Simulation summary

formula & symmetry & system & measured & functional & remark & result \\
\hline
Pb & Fm-3m & at 3 GPa & Pb (Fm-3m) at ambient pressure: plasma energy = 7.36 eV (from a Drude fit to permittivity) & LDA & - & density of electronic states g(E) within roughly 0.2 eV on either side of the Fermi level 0.472 states/eV per atom; average Fermi velocity 14.78 10⁵ m/s; directionally averaged bare plasma frequency 9.887 eV; direction-averaged ρλ 7.619 10⁻¹⁶ Ω m² \\
SnCuPF & P4/mmm & - & - & r²SCAN & - & density of electronic states g(E) within roughly 0.2 eV on either side of the Fermi level 0.129 states/eV per atom \\
SnPbGe2 & P-4m2 & - & - & PW91 & doubtful & density of electronic states g(E) within roughly 0.2 eV on either side of the Fermi level 0.131 states/eV per atom \\
ZrWMo$_2$N$_4$ & P-3m1 & - & - & GGA-PBE & - & density of electronic states g(E) within roughly 0.2 eV on either side of the Fermi level 0.377 states/eV per atom \\
RuOCl2 & - & sheet, +2% biaxial strain in its plane & - & GGA-PBE & - & density of electronic states g(E) within roughly 0.2 eV on either side of the Fermi level 0.287 states/eV per atom; ΔE vs. the undeformed cell 11.86 meV per atom; mean in-plane stress (σ$_{xx}$ + σ$_{yy}$)/2 (negative in compression) 2.903 N/m \\
Li$_2$TlSe$_2$ & I4/mmm & - & - & GGA-PBEsol & - & density of electronic states g(E) within roughly 0.2 eV on either side of the Fermi level 0.493 states/eV per atom \\
CdCu3S4 & P4mm & - & - & LDA & - & density of electronic states g(E) within roughly 0.2 eV on either side of the Fermi level 0.339 states/eV per atom \\
B2 nickel monoaluminide & - & - & shear modulus = 76 GPa, Young's modulus = 184 GPa (B2, 298 K), C11 = 212 GPa (B2, single crystal, 298 K), C12 = 143 GPa (B2, single crystal, 298 K) & LDA & - & density of electronic states g(E) within roughly 0.2 eV on either side of the Fermi level 0.394 states/eV per atom; average Fermi velocity 7.462 10⁵ m/s; G$_H$ 82.84 GPa; Hill-averaged Young's modulus 217.0 GPa; elastic stiffness c11 245.3 GPa; elastic stiffness c12 162.7 GPa \\